Computed values

DFT-r2SCAN run on Li2FeCl4 [Cmmm] finished: E_form = -1.66 eV atom⁻¹
DFT-r2SCAN run on NaW2N3 [R3m] finished: cell volume per atom = 10.6 Å^3/atom
DFT-r2SCAN run on NaCrS [P4/nmm] finished: E_form = -0.79 eV atom⁻¹
DFT-r2SCAN run on NaLiAg2I4 [I-4m2] finished: E_form = -0.83 eV atom⁻¹
DD-RSH-CAM with spin-orbit coupling run on YOCl [R-3m] finished: computed minimum direct energy gap less the fundamental gap with the dielectric-dependent range-separated hybrid DD-RSH-CAM = 0.55 eV
DFT-r2SCAN run on Mn2IrPt [P4/mmm] finished: magnetization M = 0.00 μB/atom
DFT-PBE run on CuWO4 [P-1] finished: E_form = -1.59 eV atom⁻¹; vs experiment: formation enthalpy -1105 kJ/mol (298 K)
DFT-r2SCAN run on Pt2MnSi [I4/mmm] finished: E_form = -0.54 eV atom⁻¹
DFT-HSE06 run on ThOSe [P4/nmm] finished: computed min. direct gap = 1.57 eV; vs experiment: band gap 1.65 eV (single crystal, single-crystal optical absorption)
PBEsol+DMFT at 600 K run on CoRh2O4 [Fd-3m], double counting: following, kelvin: 600 finished: share of the density of states projected onto magnetic ions at the poorer edge of that gap = 8 %
DFT-PBE run on YCuSi [P-62m] finished: rigidity modulus = 57 GPa, elastic modulus (E) = 144 GPa
DFT-r2SCAN run on Ti3Sb [P63/mmc] finished: maximum local magnetic moment = 0.40 μB, saturation magnetization = 0.00 T, unsigned degree of spin polarisation at EF = 0.0 %, magnetic energy difference ΔE = E_other − EFM (lowest-energy other order) = -1 meV per magnetic atom